Simulation summary

W₃MoS₆Se₂ [Cm]
functional: PET-OMat-S+D3(BJ) (machine-learned potential)
volume per atom: 18 A^3/atom

Pb₃Sn₂S₄Se [R3m]
functional: PBE
volume per atom: 27 A^3/atom

ZrTe5 [Cmcm]
functional: PET-OMat-S+D3(BJ) (machine-learned potential)
volume per atom: 32 A^3/atom

Zn₂BiSbN₄ [I4̄m2]
functional: revPBE
volume per atom: 13 A^3/atom

ordered Cd₀.₇₅Zn₀.₂₅Te [Amm2]
functional: PBEsol
volume per atom: 33 A^3/atom

ordered Sn₀.₅Si₀.₅O₂ [Cmmm]
functional: LDA
volume per atom: 10 A^3/atom

In₃GaAlSb₅ [Pm]
functional: r2SCAN
volume per atom: 33 A^3/atom

FePdSi₄ [R3̄m]
functional: SevenNet-l3i5 (machine-learned potential)
volume per atom: 14 A^3/atom

cubic strontium stannate [Pm3̄m]
functional: PET-OMat-S (machine-learned potential)
volume per atom: 14 A^3/atom
expt.: SrSnO3 (Pnma): volume = 13.07 Å³/atom (diffraction)

CsKNa₈Ba₂ [P3m1]
functional: PBEsol
volume per atom: 46 A^3/atom

Cs₂PbSnBr₃Cl₃ [Cmmm]
functional: PET-OMAD-S (machine-learned potential)
volume per atom: 37 A^3/atom

TiPtCuAl3 [Amm2]
functional: PBE
volume per atom: 15 A^3/atom